First-principles data

We ran r2SCAN meta-GGA on rhombohedral Ba4MgSe5 [R-3m, No. 166] and found that its volume is 33.1 Å³/atom.

When orthorhombic TiSi3C4 [Pmm2, No. 25] (biaxially strained by -0.5% in the (001) plane) is calculated with DFT (PBEsol), the volume is 10.9 Å³/atom.

When monoclinic ordered Cu5Sn0.5Ge0.5 [C2/m, No. 12] (1.5 GPa) is calculated with DFT (PBEsol), the volume is 12.3 Å³/atom.

We ran EAM (force field) on monoclinic MoCu [P21/m, No. 11] and found that its volume is 14.7 Å³/atom.

We ran DFT (PBEsol) on NbZrTa2Si2 [Fmm2] and found that its volume is 16.5 Å³/atom.

We ran PET-MAD-S 1.6 (machine-learned potential) on tetragonal Tl4GeSb2Te [I-42m, No. 121] and found that its volume is 36.2 Å³/atom.

When orthorhombic MgZr3Cu2NiAl2 [Amm2, No. 38] is calculated with r2SCAN+SOC, the volume is 16.8 Å³/atom.

We ran SevenNet-l3i5 (machine-learned potential) on trigonal AgRhS2 [P3m1, No. 156] and found that its volume is 18.9 Å³/atom.

When tetragonal CuPN2 [I-42d, No. 122] (+2.4% [001] uniaxial strain) is calculated with PET-OMat-S (machine-learned potential), the volume is 9.8 Å³/atom.

We ran HSE06 hybrid DFT on AlB2-type TaB2 [P6/mmm, No. 191] (-2% [11-20] uniaxial strain) and found that its volume is 9.0 Å³/atom. When unstrained TaB2 (P6/mmm) is measured, the volume is 8.81 Å³/atom (diffraction).

When monoclinic Ti3MoGa2 [P2/m, No. 10] is calculated with DFT (PBEsol), the volume is 15.2 Å³/atom.

When MoPdZn2 [P4/mmm] is calculated with r2SCAN meta-GGA, the volume is 14.3 Å³/atom.